Computed values

Within GGA-PBEsol, ZrCoGe (Pnma) is found to have a volume of 15.0 Å³ per atom.
AgHgGa2O4 (P-6m2) was studied in SevenNet-l3i5 (machine-learned potential), where its volume equals 13.1 Å³ per atom.
CaAuZn (Pnma, no. 62) was studied in GGA-PBEsol, where its volume equals 20.6 Å³ per atom.
Within MACE-MPA-0 (machine-learned potential), RuIn2 (P4/mmm) is found to have a volume of 21.6 Å³ per atom.
Measurements on HgSe (F-43m) find a volume of 27.98 Å³/atom (diffraction). rock-salt mercury selenide (Fm-3m, no. 225) was studied in LDA, where its volume equals 22.2 Å³ per atom.
CaIrPtSi2 (P4/nmm, no. 129) was studied in HSE12s, where its volume equals 16.8 Å³ per atom.
Within r²SCAN, Ba2H2O2BrCl (P3m1, no. 156) (2 + 2 superlattice) is found to have a volume of 22.8 Å³ per atom.
Experimentally, Fe2B (I4/mcm) has a volume of 9.24 Å³/atom (diffraction). diiron boride (Fe2B) (I4/mcm, no. 140) was studied in GGA-PBEsol, where its volume equals 8.6 Å³ per atom.